At the SevenNet-0 (machine-learned potential) level, monoclinic SnAl4O8 (C2/m) (+1.5% (001) biaxial strain, out-of-plane dimension fixed) shows an energy relative to the unstrained cell of 5.760 meV/atom and a mean in-plane stress, positive in tension of 5.513 GPa.
According to DFT-LDA, trigonal Pb5SiC2 (P3m1) (+1.5% equibiaxial strain in (0001)) has a density of states within about 0.2 eV of the Fermi level of 0.460 states/eV per atom.
According to HSE06@PBE, tetragonal MoW3O12 (P4/mmm) (-2% equibiaxial strain in (110)) has a calculated smallest direct gap of 1.828 eV.
At the PBE+rVV10L level, rock-salt ScN (Fm-3m) shows a bulk modulus of 204 GPa. When ScN (Fm-3m) is measured, the bulk modulus is 221 GPa (powder, synchrotron XRD in a diamond anvil cell to 53.9 GPa).
According to LDA (VWN), HfZr2MoO8 (P-4m2) has a magnetic moment of 0.16 μB/atom.
At the DFT (PBEsol) level, orthorhombic NiCoMn2 (Pmmm) shows a magnetic moment of 0.00 μB/atom.
According to DFT (PBE), orthorhombic ZnMgO2 (Cmmm) (+0.8% equibiaxial strain in (001)) has a longest distance from O to its first shell of neighbours of 2.036 Å and a strain normal to the (001) plane of -0.718 %.
According to revPBE, B2 MnNi has a density of states within about 0.2 eV of the Fermi level of 0.746 states/eV per atom, a mean Fermi velocity of 3.763 10⁵ m/s, a spin polarisation near the Fermi level of -51.52 % and a largest spin moment on one atom of 3.603 μB.
At the DFT (PBE) level, K2CuAs (Cmcm) (at 4.5 GPa) shows a longest distance from Cu to its first shell of neighbours of 2.325 Å and a change in volume of -14.23 %.
At the WC level, trigonal LaSbIn2O6 (P-3m1) shows a calculated smallest direct gap of 2.235 eV.
At the DFT-LDA level, orthorhombic GaInSc2N4 (Fmmm) shows a volume of 10.9 Å³/atom.
According to HSE06@PBE, a sheet of ZrNCl (-2.4% biaxial strain in its plane) has a calculated smallest direct gap of 3.403 eV.